Calculated properties

compound, space group, case, expt., theory, remark, maximum zone-center phonon frequency (no LO-TO splitting) [cm-1]
aluminum sulfide, "C2/m, No. 12", (001)-plane biaxial strain: -1%, -, MACE-MPA-0+D3(BJ) (machine-learned potential), without LO-TO splitting, 533
Ca4TeSeF4, Cmmm, "+3% biaxial strain in the (001) plane, other dimensions held", -, HSE06, without LO-TO splitting, 354
Sn3Si5, R3m, -, -, MACE-MPA-0 (machine-learned potential), without LO-TO splitting, 401
BaEu4Li, "P4/mmm, No. 123", -, -, r²SCAN, without LO-TO splitting, 227
TaPt8, "I4/mmm, No. 139", -, -, SevenNet-0 (machine-learned potential), without LO-TO splitting, 146
AlNbO4, F-43m, at 8 GPa, -, r²SCAN+D3(BJ)-ATM, without LO-TO splitting, 1149
tellurium dioxide, "Fdd2, No. 43", (001)-plane biaxial strain: +3%, "unstrained TeO2 (P43212): highest zone-centre phonon 786 cm⁻¹ (single crystal, 85 K, Raman scattering)", r²SCAN, without LO-TO splitting, 758
PbGe2S2Se, "Cmc21, No. 36", -, -, PBEsol, without LO-TO splitting, 258
MgHg3SSe2Te, "Cm, No. 8", (100)-plane biaxial strain: -1.2%, -, PBEsol, without LO-TO splitting, 337
HfTi2AlB, "P4/mmm, No. 123", -, -, PET-MAD-S 1.6 (machine-learned potential), without LO-TO splitting, 658
NaInSi, "P4/nmm, No. 129", -, -, PET-OMAD-S (machine-learned potential), without LO-TO splitting, 273
MoZn5, "Cmmm, No. 65", -, -, HSE06, without LO-TO splitting, 227
Pb2HfZrO6, P1, at 6 GPa, -, PBEsol, without LO-TO splitting, 799
MgIn3O, "Pm-3m, No. 221", -, -, LDA, without LO-TO splitting, 170
ZrFeIrIn, "F-43m, No. 216", at the lattice parameters of TiFeIrIn, -, r²SCAN, without LO-TO splitting, 259
FeCo2PdN, "P4/mmm, No. 123", -, -, SevenNet-0 (machine-learned potential), without LO-TO splitting, 479